First-principles data

NaCl-type NdN; DFT-PBEsol; E_f -1.44 eV/atom; vs experimental value: formation enthalpy = -73 kcal/mol (NaCl type)
calcite-type FeBO₃; PBE0; lattice parameter along the a axis 4.618 Å; c 14.525 Å; vs experimental value: a = 4.628, c = 14.488 Å (calcite type, 298 K, X-ray powder diffraction)
GdB₆ (space group Pm3̄m); BEEF-vdW; lattice parameter along the a axis 4.116 Å; vs experimental value: a = 4.106 Å (CaB6 type)
MnCo₂Ge (space group Fm3̄m); MS2; average volume per atom 11.4 Å3/atom
Al (space group Fm-3m); revPBE; lattice parameter along the a axis 4.060 Å; vs experimental value: a = 4.04 Å (fcc, 298 K)
ZrS₃ (space group P2₁/m); LAK; E_f -1.40 eV/atom; vs experimental value: formation enthalpy = -619.8 kJ/mol (powder, assessed value from Chemical Thermodynamics of Zirconium)
B1 MgS; HSE06+D3; G_iso 63.8 GPa; polycrystalline Young's modulus E 154 GPa; Poisson's ratio of a randomly oriented polycrystal 0.207; second-order elastic constant C11 178 GPa; second-order elastic constant C12 42.4 GPa; second-order elastic constant C13 42.4 GPa
SmCsGeSe₄ (space group P2₁2₁2₁); BEEF-vdW (remark: 4f levels left out); calculated lowest direct bandgap 1.71 eV; vs experimental value: band gap = 2.2 eV (orthorhombic)
Tl2Hg3Te4 (space group C2/c); BLYP (remark: it relaxed far from the starting structure); lattice parameter along the a axis 14.799 Å; b-axis lattice constant 7.474 Å; c 19.961 Å; unit-cell angle β 115.05 deg
spinel Fe₂MnO₄; HSE06+D3 (remark: D3 may have made this false); calculated energy band gap 1.56 eV; vs experimental value: Fe2MnO4 (Fd-3m): band gap = 1.5 eV (nanostructure, 6 nm, diffuse reflectance)
Ga₅Ba₄LiSe₁₂ (space group P4̄2₁c); DFT-r2SCAN; average volume per atom 28.1 Å3/atom; vs experimental value: volume = 27.35 Å³/atom (93 K, diffraction)
rutile (TiO₂); r2SCAN+rVV10; average volume per atom 10.3 Å3/atom; vs experimental value: volume = 10.41 Å³/atom (diffraction)
Hg₂SO₄ (space group P2/c); r2SCAN+rVV10, corrected for spin-orbit coupling; E_f -1.07 eV/atom; vs experimental value: formation enthalpy = -741.99 kJ/mol (298 K)
Ba2YCu3O7 (space group Pmmm); BLYP; E_f -1.92 eV/atom; vs experimental value: formation enthalpy = -2660 kJ/mol, or -2.12 eV/atom (solution calorimetry)
LuAu2 (space group I4/mmm); optB86b-vdW; average volume per atom 19.7 Å3/atom
NiLa₃ (space group Pnma); DFT-PBE; E_f -0.19 eV/atom; vs experimental value: formation enthalpy = -52.1 kJ/mol
CuLa₃GeSe₇ (space group P6₃), based on the r²SCAN-rVV10 crystal structure; an optimally tuned hybrid with spin-orbit coupling; calculated lowest direct bandgap 2.42 eV; vs experimental value: band gap = 2.0 eV (hexagonal, approximate value)
AlTa₄C₃ MAX phase; BEEF-vdW (remark: without LO-TO splitting); ω_max(Γ) 703 cm^-1; vs experimental value: highest zone-centre phonon = 685 cm⁻¹ (α, highest Raman-active mode, E1g, Raman spectroscopy)
SrAuSi3 (space group I4mm); r2SCAN+rVV10; average volume per atom 19.2 Å3/atom
B19 PdTi; PBE+D3; total magnetic moment per atom 0.00 Bohr magnetons per atom
CsIO₃ (space group R3m); PBE0; E_f -0.88 eV/atom; vs experimental value: CsIO3 (cubic, Pm-3m): formation enthalpy = -547 kJ/mol
perovskite SnCaO₃; DFT-r2SCAN; G_iso 89.0 GPa; polycrystalline Young's modulus E 227 GPa; Poisson's ratio of a randomly oriented polycrystal 0.273; second-order elastic constant C11 303 GPa; second-order elastic constant C12 102 GPa; second-order elastic constant C13 121 GPa; vs experimental value: shear modulus = 89.3 GPa (powder, ultrasonic interferometry)
alpha-MgH₂ (space group P4₂/mnm); revPBE+D3; lattice parameter along the a axis 4.392 Å; c 2.985 Å; vs experimental value: a = 4.517, c = 3.021 Å (rutile, 298 K)
α-Sr3(PO4)2 (space group R-3m); DFT-PBE; second-order elastic constant C33 163 GPa; second-order elastic constant C44 34.4 GPa; second-order elastic constant C66 36.0 GPa
rock-salt LaS (space group Fm-3m); r2SCAN0; G_iso 42.7 GPa; polycrystalline Young's modulus E 111 GPa; Poisson's ratio of a randomly oriented polycrystal 0.293; second-order elastic constant C11 206 GPa; second-order elastic constant C12 30.5 GPa; second-order elastic constant C13 30.5 GPa
rock-salt EuTe (space group Fm-3m); revPBE; longitudinal sound velocity 3.02 km/s; transverse sound speed c_T 1.84 km/s; Debye characteristic temperature 179 K; vs experimental value: Debye temperature = 134 K (NaCl type, diffraction, from X-ray Debye-Waller factors)
rock-salt PbSe; r2SCAN+D4; second-order elastic constant C33 133 GPa; second-order elastic constant C44 18.2 GPa; second-order elastic constant C66 18.2 GPa; vs experimental value: C44 = 15.9 GPa (rock salt, 298 K)
stannite-type SnCoCu₂S₄; BLYP; average volume per atom 21.0 Å3/atom; vs experimental value: volume = 19.63 Å³/atom (diffraction)
In(OH)3 (space group R-3), on the r2SCAN structure; QSGW with the vertex; calculated energy band gap 6.62 eV; vs experimental value: In(OH)3 (Im-3): band gap = 5.15 eV
B2 MgLa, at the r2SCAN geometry; RPA; E_f -0.15 eV/atom; vs experimental value: formation enthalpy = -5.7 kcal/mol (298 K)
Zn2P2S6 (space group C2/m), on the r2SCAN+rVV10 structure; evGW0; calculated lowest direct bandgap 4.11 eV
scheelite WSrO₄ (space group I4₁/a); MS2 (remark: without LO-TO splitting); ω_max(Γ) 933 cm^-1; vs experimental value: highest zone-centre phonon = 921 cm⁻¹ (room-temperature Raman scattering)